According to PBEsol, trilithium tantalate (space group C2/m, no. 12) (-2% biaxial strain in the (001) plane) has a minimum optical phonon frequency ω_min at the Γ point (imaginary modes negative) of 124.5 1/cm, an isotropic average of the lattice thermal conductivity tensor at 300 K of 9.804 W/m-K and an average lattice thermal conductivity of the isotopically pure crystal at 300 K of 9.844 W/m-K.

According to r2SCAN, PdCo3Ni2 (space group P-6m2, no. 187) (-1.5% biaxial strain in the (11-20) plane) has a unit-cell edge length a of 2.529 angstrom, a unit-cell parameter c of 12.10 angstrom, a volumetric mass density of 9.773 g/cm³, an average distance from each atom to its closest neighbor of 2.446 angstrom, a shortest Co–neighbor distance in the first coordination shell of 2.429 angstrom and a longest Co–neighbour distance in the first coordination sphere of 2.623 angstrom.

According to HSE06, Ni2HfP2 (space group I4/mmm, no. 139) has a theoretical band-gap energy of 0.00 eV.

At the PET-MAD-S 1.6 (machine-learned potential) level, Cu2SiSe2Te (space group Imm2, no. 44) shows a mean atomic volume of 22.5 Å³/atom.

According to LDA, Sc2Sr2O5 (space group C2/m, no. 12) (remark: doubtful: it includes the strain energy of another functional's geometry) has an E_f of -3.49 eV atom⁻¹.

According to PBEsol+SOC, HfTiLi2 (space group P4mm) has a D(E) averaged from about 0.2 eV below to about 0.2 eV above EF of 0.738 states/eV per atom and an average vF of 2.738 10⁵ m/s.

According to r2SCAN, Ni3Pt (space group R-3m, no. 166) (+1.5% shear strain between [1-100] and [0001]) has a D(E) averaged from about 0.2 eV below to about 0.2 eV above EF of 0.918 states/eV per atom, an average vF of 3.723 10⁵ m/s, a spin polarization near the Fermi level of -66.02 %, a max. atomic spin moment ms of 0.898 μB, an energy difference ΔE with respect to the unstrained lattice of 0.800 meV atom⁻¹ and a shear stress of 1.406 GPa.

At the BEEF-vdW level, quaternary Heusler CoFeVSi shows a mean atomic volume of 11.3 Å³/atom.

At the r²SCAN0 level, ordered ZnSe0.5Te0.5 (space group R3m, no. 160) (+1% biaxial strain in the (0001) plane) shows a theoretical lowest direct band-gap energy E_dir of 2.476 eV. In the lab, unstrained ZnSe0.5Te0.5 (alloy, F-43m) shows a band gap of 2.3 eV.

At the DSH+SOC level, La4S2TeSeH4 (space group C2/m) (+1.5% biaxial strain in the (010) plane) shows a theoretical band-gap energy of 2.89 eV.

According to SCAN, CaCdAg4S4 (space group C2/m) (remark: doubtful: it includes the strain energy of another functional's geometry) has an E_f of -0.64 eV atom⁻¹.

At the PBEsol+DMFT level, RuMoP (space group P-62m, no. 189) (on the lattice of ZrRuP) shows a maximum dynamically screened moment of a d shell in the paramagnetic state of 0.393 μB, a largest instantaneous d-shell magnetic moment of 1.859 μB and a mass enhancement factor of 1.324.

At the HISS level, InTi2Hf3 (space group Cmmm, no. 65) shows a theoretical band-gap energy of 0.00 eV.

According to HSE06, Ba6S5Te (space group C2/m, no. 12) has a theoretical band-gap energy of 2.82 eV.

According to PBEsol, L12 TiPd3 (space group Pm-3m) (-2% biaxial strain in the (001) plane) (remark: without LO-TO splitting) has a highest phonon wavenumber at q = 0 (without LO–TO splitting) of 236 1/cm.

According to PBEsol+D3(BJ), InAg2 (space group C2/m, no. 12) (on the lattice of Mg2In) has a D(E) averaged from about 0.2 eV below to about 0.2 eV above EF of 0.338 states/eV per atom.

According to r²SCAN+D3(BJ), InCaF6 (space group Fm-3m, no. 225) has a D(E) averaged from about 0.2 eV below to about 0.2 eV above EF of 1.779 states/eV per atom.

At the PBEsol level, WAlO4 (space group Cmmm) (-2% biaxial strain in the (001) plane) shows a D(E) averaged from about 0.2 eV below to about 0.2 eV above EF of 0.212 states/eV per atom, an energy difference ΔE with respect to the unstrained lattice of 12.86 meV atom⁻¹ and an avg. in-plane stress (+ = tension) of -10.62 GPa.

According to r2SCAN, Au3Ba2 (space group R-3m, no. 166) has a D(E) averaged from about 0.2 eV below to about 0.2 eV above EF of 0.537 states/eV per atom, a ħω_p (directional average) of 3.482 eV, a ħω_p,ab of 3.577 eV, a ħω_p,c of 3.284 eV, a directionally averaged resistivity–mean free path product of 22.95 10⁻¹⁶ Ω m² and a ρλ figure of merit for basal-plane transport of 22.04 10⁻¹⁶ Ω m².

At the HSE06 level, MoCs2OF5 (space group I4mm, no. 107) (-2.4% biaxial strain in the (001) plane) shows a theoretical band-gap energy of 3.27 eV.

According to optB88-vdW, NbZrP (space group I4/mmm, no. 139) has a mean atomic volume of 17.4 Å³/atom. Measurements on NbZrP (Pnma) find a volume of 17.08 Å³/atom (diffraction).

At the HSEsol level, PbSn2ZnS4 (space group Cm) (-3% biaxial strain in the (100) plane) shows a theoretical lowest direct band-gap energy E_dir of 1.510 eV, an energy difference ΔE with respect to the unstrained lattice of 8.141 meV atom⁻¹ and an avg. in-plane stress (+ = tension) of -1.834 GPa.

At the PBEsol level, SnCuScS3 (space group P21/m, no. 11) shows a transverse acoustic velocity vT in polycrystalline form of 2.199 km s⁻¹ and a Debye temperature derived from elastic moduli of 274.9 K.

According to HSE06, ordered Zr2Sn0.75Ge0.25 (space group I4mm, no. 107) has a D(E) averaged from about 0.4 eV below to about 0.4 eV above EF of 0.630 states/eV per atom and a mixing energy relative to Zr2Ge and Zr2Sn in the P4/nmm structure of 15.62 meV atom⁻¹.

At the HSE06 level, Pb2TlKBr6 (space group R3, no. 146) (remark: without LO-TO splitting) shows a highest phonon wavenumber at q = 0 (without LO–TO splitting) of 145 1/cm.

According to r²SCAN+D3(BJ), AsSe4SF (space group P1, no. 1) (remark: doubtful) has a one-third of the trace of the high-frequency dielectric tensor of 6.666 and a n∞ (orientational average) of 2.582.

According to r2SCAN, Y3ScAu4 (space group P4/mmm) has an E_f of -0.92 eV atom⁻¹.

At the PET-MAD-S 1.6 (machine-learned potential) level, Li2InAlSeS3 (space group P1) (+1.6% biaxial strain in the (001) plane, other dimensions held) shows a minimum optical phonon frequency ω_min at the Γ point (imaginary modes negative) of 92.38 1/cm.

According to RS-DDH, C3ClN (space group P21/m, no. 11) has a theoretical lowest direct band-gap energy E_dir of 6.753 eV.

According to PET-OMAD-S+D3(BJ) (machine-learned potential), ordered WSe1.5Te0.5 (space group P-6m2, no. 187) (remark: without LO-TO splitting) has a highest phonon wavenumber at q = 0 (without LO–TO splitting) of 306 1/cm.

At the PBEsol level, Ga2Mg (space group R32, no. 155) shows an E_f of -0.08 eV atom⁻¹. Experiment gives Ga2Mg (phase not stated) a formation enthalpy of -27.72 kJ/mol (derived from measured fusion and liquid mixing enthalpies, fusion and mixing calorimetry).

At the r2SCAN level, ordered In0.5Al0.5Sb (space group P3m1, no. 156) shows a unit-cell edge length a of 4.483 angstrom, a unit-cell parameter c of 7.400 angstrom, a volumetric mass density of 4.967 g/cm³, an average distance from each atom to its closest neighbor of 2.717 angstrom and a mean separation ⟨d⟩ between aluminum and its 4 closest neighbors of 2.709 angstrom.